r²SCAN run on tetragonal Al₂Se₃ in I4₁md finished: calculated width of the largest electronic gap close to E_F = 3.110 eV, calculated occupied-unoccupied gap = 3.110 eV [experiment: Al2Se3 (α): band gap = 3.1 eV]
r²SCAN run on monoclinic Ge₇Si₃ in Cm finished: calculated width of the largest electronic gap close to E_F = 0.670 eV, calculated occupied-unoccupied gap = 0.670 eV
DD-r2SCANH+SOC run on orthorhombic AlGa₃P₂Sb₂ in Pmm2 finished: calculated width of the largest electronic gap close to E_F = 0.810 eV, calculated occupied-unoccupied gap = 0.810 eV
HSE run on monoclinic GaIn₅P₆ in Cm finished: calculated width of the largest electronic gap close to E_F = 1.429 eV, calculated occupied-unoccupied gap = 1.429 eV
HSE run on orthorhombic Ca₂LiNa₃N₂I₂ in Fmmm finished: calculated width of the largest electronic gap close to E_F = 1.162 eV, calculated occupied-unoccupied gap = 1.162 eV
AM05 run on antifluorite Mg₂Ge, Hf substituting for Mg, sublattice concentration 1/16 finished: calculated width of the largest electronic gap close to E_F = 0.453 eV, calculated occupied-unoccupied gap = 0.000 eV [experiment: undoped Mg2Ge (Fm-3m): band gap = 0.57 eV (0 K, indirect)]
optB86b-vdW run on Na3Ba3SbBi2 in P31m, neutral Bi interstitial, 27-atom cell (remark: doubtful) finished: calculated width of the largest electronic gap close to E_F = 0.346 eV
DD-r2SCANH run on rhombohedral ThCaI₆ in R-3, neutral native Ca interstitial, periodic cell with 32 atoms finished: calculated width of the largest electronic gap close to E_F = 3.158 eV, net μ_spin per cell = 2 Bohr magnetons, highest spin moment of any atom = 0.291 Bohr magnetons
HSE run on CuCrO2 in Cmcm finished: calculated width of the largest electronic gap close to E_F = 3.265 eV, calculated occupied-unoccupied gap = 3.265 eV, highest spin moment of any atom = 2.577 Bohr magnetons [experiment: CuCrO2 (R-3m): ordered moment = 2.8 μB (single crystal, for Cr, 5 K, neutron diffraction); CuCrO2 (R-3m): band gap = 3.2 eV]
HSE run on CaPb7Se8 in P4/mmm, far pair finished: calculated width of the largest electronic gap close to E_F = 0.833 eV, calculated occupied-unoccupied gap = 0.833 eV
HSE run on orthorhombic Ga₂ZnO₄ in Imma, neutral Ga-on-Zn antisite defect, periodic cell with 28 atoms finished: calculated width of the largest electronic gap close to E_F = 2.808 eV, calculated occupied-unoccupied gap = 0.000 eV
HSE run on CaGeO3 perovskite in Pnma, Te substituting for Ca, 1 in 8 finished: calculated width of the largest electronic gap close to E_F = 2.714 eV, calculated occupied-unoccupied gap = 0.544 eV